Computed values

1. rhombohedral Sb (R-3m), -2% biaxial strain in the (10-10) plane: DFT (PBE) volume 31.0 Å³/atom; vs measured: unstrained Sb (R-3m): volume 30.21 Å³/atom (299 K, diffraction)